Formula, Symmetry, System, Method, Remark, Result, experimental value
InGaSe2, P3m1, "Pb substituting for Ga (site 2 of 2), 1 in 8", PBEsol+D3(BJ), "doubtful: the moment doesn't fit the electron count, so bands are partly filled on this k-mesh", total spin magnetic moment of the cell 0.556 Bohr magnetons; largest local spin magnetic moment μ_spin 0.124 Bohr magnetons, -
VTaC₂, "P4/mmm, tetragonal", -, MS2, -, DOS within ~0.4 eV of EF 0.485 states/eV per atom, -
Zr2Al, I4/mcm, "(101) surface, 4.2 Å film", PBE, -, DOS within ~0.2 eV of EF 1.490 states/eV per atom, -
ordered Al₀.₅Ga₀.₅N (112̄0) surface, "P3m1, trigonal", 7.9 Å thick film, PBE0@PBE, -, computed band gap 4.1 eV, -
ordered AlP₀.₇₅As₀.₂₅ (112̄0) surface, "R3m, rhombohedral", 7.9 Å thick film, MACE-MPA-0 (machine-learned potential), -, surface energy per unit area 0.8 J/m², -
β-MoTe₂, -, -, r2SCAN+D3(BJ), -, E_form -0.3 eV per atom, "formation enthalpy -84 kJ/mol, or -0.2902 eV/atom (powder, 298.15 K, quoted from O'Hare and Hope)"
In₂GaSb₃ (112̄0) surface, "P3m1, trigonal", 6.8 Å thick film, PBEsol, -, electron affinity 4.6 eV, -
rock-salt TiC, Fm-3m, "neutral C vacancy, 32-atom cell, Ti-rich", PBE, -, formation enthalpy -1.0 eV, -
ordered Al₀.₅Ga₀.₅P, "P4̄m2, tetragonal", "neutral Al_Ga, vs. pure elements, 32 atoms/cell", PBE, doubtful: it includes the strain energy of another functional's geometry, formation enthalpy -0.4 eV, -
Al₂Ga₄P₃As₃, "P1, triclinic", "neutral P_Ga (site 2 of 4), vs. pure elements, 36 atoms/cell", PET-MAD-S 1.6+D3(BJ) (machine-learned potential), -, formation enthalpy 2.6 eV, -
rutile VO₂ (100) surface, "P4₂/mnm, tetragonal", 11.4 Å thick film, PBEsol, doubtful, surface energy per unit area 0.7 J/m², -
InGaAlAs₃ (112̄0) surface, "P3m1, trigonal", 6.2 Å thick film, r2SCAN+rVV10, -, ionization energy 5.3 eV, -